DFT results

When Zr2TaAu [#40] is calculated with DFT-PBEsol, the D_calc is 12.16 g/cm^3, the average nearest-neighbor distance is 2.738 angstrom, the a is 5.339 angstrom, the unit cell dimension b is 7.585 angstrom, the c is 7.555 angstrom and the average bond length from Zr to its 14 closest atoms is 3.112 angstrom.

When a sheet of alpha-GeSe [Pnma] (4 layers) is calculated with rev-vdW-DF2, the conduction band minimum below the vacuum level is 3.89 eV. Experimentally, GeSe (Pnma) has an electron affinity of 4.27 eV (ionisation energy less the band gap).

We ran HSE06@PBE on a (110)-cut slab of PbSe (lead(II) selenide) (thickness of about 9 Å, with substitution of the outermost Pb by Sn) and found that its computed lowest direct bandgap is 1.412 eV.

When a neutral Li vacancy (next to 12 Li) in Li4Sr [P63/mmc] (30-atom cell, Li-rich) is calculated with vdW-DF (remark: doubtful: it includes the strain energy of another functional's geometry), the formation energy is 0.30 eV.

We ran DFT-PBEsol on the YScInN3 (010) surface [#44] (4.7 Å thick film) and found that its conduction band minimum below the vacuum level is 2.44 eV.

When the wurtzite gallium antimonide (10-10) surface (7.5 Å thick film) is calculated with PET-OMat-S (machine-learned potential), the surface energy γ is 0.39 J m-2.

When theta-aluminum oxide is calculated with PBE0@PBE, the computed widest band gap in the vicinity of the Fermi level is 7.313 eV and the computed energy gap between occupied and unoccupied states is 7.313 eV. As measured, it has a band gap of 7.4 eV (θ).

We ran DFT-PBE on Hf2TiMoSi8 [#3] and found that its atomic volume is 15.0 A^3/atom.

When LiCa2Ag3 [#164] is calculated with DFT (LDA), the ΔE_f is -0.23 eV atom⁻¹.

When chalcopyrite silver thiogallate [#122] is calculated with DFT (r2SCAN), the ΔE_f is -0.65 eV atom⁻¹. In the lab, it shows a formation enthalpy of -302.8 kJ/mol (298 K, EMF).

We ran DFT (LDA) on the (11-20) surface of Sn2CGe [R3m] (3.9 Å film) and found that its conduction band minimum below the vacuum level is 4.27 eV.

When the Ti_Al× defect (next to 8 Al, 3 Nb and 1 Ti) in TiNbAl6 [#12] (relative to the pure elements, supercell of 24 atoms) is calculated with PET-MAD-S 1.6 (machine-learned potential), the formation energy is 0.92 eV.

When the HfZrCN (11-20) surface [#160] (6.5 Å thick film) is calculated with DFT-PBE, the electron work function is 3.30 eV.

We ran DFT (r2SCAN) on Pt6SiGe2 [#174] and found that its atomic volume is 15.2 A^3/atom.

When R-manganese dioxide is calculated with DFT (r2SCAN) (remark: not the ground state), the magnetization M is 1.00 μ_B/atom.

When Hf2ZrCN2 [#44] is calculated with SevenNet-0 (machine-learned potential), the B_0 is 242 GPa.

We ran DFT-PBE on the ordered In0.5Ga0.5Sb (11-20) surface [#156] (11.1 Å thick film) and found that its E_vac − E_VBM is 4.49 eV.

When ordered AlAs0.25P0.75 [#215] is calculated with PET-MAD-S 1.6 (machine-learned potential), the B_0 is 76 GPa.

We ran DFT (LDA) on the Zr4C3N (11-20) surface [#166] (5.0 Å thick film) and found that its average DOS within approximately ±0.2 eV of the Fermi level is 0.510 states/eV per atom.

When a neutral Pb vacancy in rock-salt PbTe [Fm-3m] (32-atom cell) is calculated with WC, the largest local magnetic moment (spin contribution) is 0.000 μ_B.

We ran DFT-PBEsol on the PtNi3 (110) surface [#123] (5.6 Å thick film) and found that its average nearest-neighbor distance is 2.420 angstrom, its z_max − z_min of the slab's atomic positions is 3.814 angstrom and its shortest interatomic distance is 2.357 angstrom.

When the V_Ti× defect in KLaTi2O6 [#38] (40-atom host supercell) is calculated with DFT-PBEsol (remark: doubtful: the moment doesn't fit the electron count, so bands are partly filled on this k-mesh), the computed widest band gap in the vicinity of the Fermi level is 1.475 eV and the computed energy gap between occupied and unoccupied states is 0.000 eV.

When ordered Hf0.5Ti0.5B2 [#191] is calculated with DFT (r2SCAN), the a is 3.083 angstrom and the c is 6.708 angstrom.

We ran DFT (r2SCAN) on rock salt scandium mononitride and found that its atomic volume is 11.4 A^3/atom. As measured, it has a volume of 10.94 Å³/atom (diffraction).